First-principles data

Q: What does r²SCAN give for chromium(III) tantalate (P2/c)?
A: The calculated bandgap is 2.25 eV.
Measurements on CrTaO4 (alloy, P42/mnm) find a band gap of 2.82 eV (UV-vis diffuse reflectance).

Q: What does HSE give for AgY₂LiTe₄ (P3m1)?
A: The calculated bandgap is 1.40 eV.